cubic Cs4Pb3GeBr12 (space group Im-3m) by PBEsol → average volume per atom 38.6 A^3/atom
rhombohedral ordered Sn0.1Si0.4Ge0.5 (space group R3m) by GFN1-xTB (tight binding) → average volume per atom 24.0 A^3/atom
MnSiN2 (space group Pna21) by MACE-MPA-0 (machine-learned potential) → average volume per atom 11.1 A^3/atom [measured: volume = 10.83 Å³/atom (diffraction)]
tetragonal CaSnO2S (space group P4/mmm), at 3 GPa by PBE → average volume per atom 16.9 A^3/atom
hexagonal KAs4O6Br (space group P6/mmm) by SevenNet-l3i5 (machine-learned potential) → average volume per atom 19.1 A^3/atom [measured: volume = 17.91 Å³/atom (diffraction)]
orthorhombic CoPt3Ni2Cu6 (space group Pmm2) by PBEsol → average volume per atom 12.2 A^3/atom
orthorhombic GeHf2O6 (space group C222), at 2 GPa by PBEsol → average volume per atom 21.2 A^3/atom
rutile-type tantalum(IV) oxide, at 6 GPa by rSCAN → average volume per atom 11.5 A^3/atom [measured: TaO2 (I41/a) at ambient pressure: volume = 11.31 Å³/atom (diffraction)]
monoclinic ordered Sn0.25Si0.75O2 (space group C2/m), +1% uniaxial strain along [010] by rigid-ion Morse (force field) → average volume per atom 9.2 A^3/atom
trigonal NaLiBa2Pd2H6 (space group P-3m1) by PBE → average volume per atom 15.5 A^3/atom
cubic scandium(III) nitride, -3% biaxial strain in the (001) plane by r²SCAN → average volume per atom 11.0 A^3/atom [measured: unstrained ScN (Fm-3m): volume = 10.94 Å³/atom (diffraction)]
monoclinic ordered Ge0.5Si0.5O2 (space group P2_1) by PET-MAD-S 1.6 (machine-learned potential) → average volume per atom 14.5 A^3/atom
tetragonal Ga2S2Te (space group I4_1md) by PBEsol → average volume per atom 25.4 A^3/atom
rhombohedral YIn3O6 (space group R3) by SevenNet-0 (machine-learned potential) → average volume per atom 13.7 A^3/atom
monoclinic CoAgP4 (space group P2_1/c) by SevenNet-l3i5 (machine-learned potential) → average volume per atom 15.7 A^3/atom
rhombohedral MoSTe (space group R3m), +1% uniaxial strain along [1-100] by rVV10 → average volume per atom 22.1 A^3/atom
orthorhombic Ta3TiO8 (space group Immm), at 20 GPa by PET-OMat-S (machine-learned potential) → average volume per atom 10.9 A^3/atom
rhombohedral Cd3Hg2S3Se2 (space group R3m), -1.5% biaxial strain in the (0001) plane by PET-MAD-S 1.6+D3(BJ) (machine-learned potential) → average volume per atom 26.2 A^3/atom
thortveitite-type indium pyrosilicate, at 5 GPa by PET-MAD-S 1.6 (machine-learned potential) → average volume per atom 11.6 A^3/atom [measured: In2Si2O7 (C2/m) at ambient pressure: volume = 11.89 Å³/atom (300 K, diffraction)]
tetragonal niobium(IV) oxide (space group I4_1/amd) by SevenNet-l3i5 (machine-learned potential) → average volume per atom 12.5 A^3/atom [measured: NbO2 (I41/a): volume = 11.59 Å³/atom (diffraction)]
Bi2MnFeO6 (space group R3), +1.5% biaxial strain in the (0001) plane by PBEsol → average volume per atom 11.8 A^3/atom
monoclinic ordered Cs0.5Rb0.5I4 (space group Pc), +2% biaxial strain in the (001) plane by PET-MAD-S 1.6 (machine-learned potential) → average volume per atom 48.3 A^3/atom
Li5Fe2Ni5O12 (space group C2) by PBE+U → average volume per atom 8.9 A^3/atom
infinite-layer SrFeO2, spins alternating (110) planes by optB88-vdW → average volume per atom 13.8 A^3/atom [measured: SrFeO2 (P4/mmm): volume = 13.84 Å³/atom (diffraction)]